Simulation summary

Ag6Si2O7 [P2/c] | HSEsol | computed direct gap Eg,dir: 1.690 eV
KHBr2 [R-3m] | r2SCAN | computed direct gap Eg,dir: 5.256 eV
NaRhS2 [P-3m1] | r2SCAN | computed direct gap Eg,dir: 1.365 eV
Ruddlesden-Popper Ba2ZrO4 [I4/mmm] | HSEsol | computed direct gap Eg,dir: 4.727 eV | median optical transition energy: 9.982 eV
Sn4Se3SC4N4F4 [Pm] | B3PW91 | computed direct gap Eg,dir: 4.006 eV
LaYSn2Sb2O12 [P31m], biaxial ε∥ = +0.75%, (0001) plane | r2SCAN0 | computed direct gap Eg,dir: 4.635 eV
GaN [R3m], same cell size and shape as AlN | HSE06 | computed direct gap Eg,dir: 3.783 eV; vs experimental value: unstrained GaN (P63mc): band gap = 3.39 eV (300 K)
MgAgScSe3 [Cm] | mBEEF | computed direct gap Eg,dir: 2.191 eV
MgCd5O6 [P31m] | HSE06 | computed direct gap Eg,dir: 1.585 eV
CoCl3 [R-3] | LDA+U | computed direct gap Eg,dir: 2.033 eV
Hf4Se3Te5, sheet | r2SCAN | computed direct gap Eg,dir: 0.225 eV
NaC9H7O7 [P-1], uniaxial strain ∥ [001]: -1.5%, transverse dimensions constant | TASK | computed direct gap Eg,dir: 4.020 eV
InAlCl6 [C2] | RS-DDH | computed direct gap Eg,dir: 6.647 eV
3R-AgInO2, [11-20], [0001] shear strain component = +1.2% | r2SCAN+rVV10 | computed direct gap Eg,dir: 1.454 eV; vs experimental value: unstrained AgInO2 (3-layer polytype, R-3m): smallest direct gap = 3.0 eV (powder, diffuse reflectance)
PbSrPBr [R3m], same cell size and shape as BaSrPBr | DSH | computed direct gap Eg,dir: 2.100 eV
BaCu2O2 [I41/amd] | HSE06 | computed direct gap Eg,dir: 2.684 eV
ZnGa2Se4 [Fd-3m], -1.5% strain applied along the [110] axis | r2SCAN0 | computed direct gap Eg,dir: 2.447 eV; vs experimental value: unstrained ZnGa2Se4 (defective stannite, I-42m): band gap = 2.44 eV (single crystal, 0 K, temperature-dependent optical absorption)
SnGe3S2Te2 [R-3m] | HSE06 | computed direct gap Eg,dir: 0.392 eV
C9Cl5N [P-1] | rev-vdW-DF2 | computed direct gap Eg,dir: 2.562 eV
Ga4AlB3N8 [Pmm2] | PBEsol | computed direct gap Eg,dir: 2.766 eV
SiF4 [I-43m] | vdW-DF3-opt2 | computed direct gap Eg,dir: 8.230 eV
HfPtO4 [Cmmm], initial space group Cmmm | sX-LDA | computed direct gap Eg,dir: 2.088 eV
K2HgSnS4 [C2] | HSE06 (remark: doubtful: it relaxed to a cell whose proportions differ from the given one's by over 8%) | computed direct gap Eg,dir: 2.735 eV | hole effective mass (harmonic mean over directions): 1.421 m_0
LaYAl2O6 [Imm2] | GW (G₀W₀@PBE) | computed direct gap Eg,dir: 5.981 eV
SiO2 [P6322], -0.8% strain applied along the [0001] axis | HSE06 | computed direct gap Eg,dir: 7.341 eV | ΔE vs. the undeformed cell: 0.773 meV per atom | uniaxial normal stress (compression negative): -1.829 GPa; vs experimental value: unstrained SiO2 (P42/mnm): optical gap = 8.75 eV (single crystal, 290 K, optical absorption threshold)
LaYO2Te [I4mm], biaxial ε∥ = -1.6%, (001) plane | r2SCAN | computed direct gap Eg,dir: 2.644 eV
Cs2CaMgAg2S4 [C222] | PBEsol | computed direct gap Eg,dir: 2.447 eV
LiHf2N3 [P-3m1] | DD-PBE0 | computed direct gap Eg,dir: 3.533 eV
W3MoO12 [I4mm] | GW (G₀W₀@r2SCAN) | computed direct gap Eg,dir: 1.137 eV
Sc2GeSe4 [C2/m] | GLLB-SC | computed direct gap Eg,dir: 1.688 eV
AuNa2AsS4 [Pmn21] | TASK | computed direct gap Eg,dir: 1.620 eV
CdSn3Zn2O6 [Cmm2], same cell size and shape as MgSn3Zn2O6 | HSE06+D3(BJ) | computed direct gap Eg,dir: 0.504 eV